NpZn3 (Pm-3m, No. 221) | HSE06 (remark: not the ground state) | computed energy band gap: 0.00 eV
Mn4SnSb3 (P-6m2, No. 187), spins up-up-down | r²SCAN | computed energy band gap: 0.00 eV
RaZn2P2 (P-3m1, No. 164), on the lattice of RaCd2P2 | TM (remark: doubtful: the cell isn't fully relaxed) | computed energy band gap: 0.37 eV
Ca2RhO4 (I4/mmm, No. 139) | HSE06 | computed energy band gap: 0.00 eV
Rb2Cu2TiS4 (P4_2/mcm, No. 132), -0.5% biaxial strain in the (001) plane | HSE06 | computed energy band gap: 2.63 eV [measured: unstrained Rb2Cu2TiS4 (P42/mcm): band gap = 2.19 eV (optical absorption)]
Zr6GeSb2 (P-62m, No. 189), P-62m order with 42% unlike pairs | HSE06 | computed energy band gap: 0.00 eV
Pd8Al (I4/mmm, No. 139), at 6 GPa | mBEEF | computed energy band gap: 0.00 eV
ordered PbS0.25Se0.5Te0.25 (P2/m, No. 10) | LDA (remark: doubtful: the gap is so narrow that the bands may be crossed or inverted) | computed energy band gap: 0.08 eV
Rb2LaReN4 (I-4, No. 82), on the lattice of K2LaReN4 | HSEsol | computed energy band gap: 2.88 eV
MgCuSSe (R3m, No. 160) | HSE06 | computed energy band gap: 0.00 eV
PdCo4 (C2/m, No. 12) | PBEsol+DMFT | computed energy band gap: 0.00 eV
Ag8In2SnPbSb4 (Cmmm) | GGA-PBEsol | computed energy band gap: 0.00 eV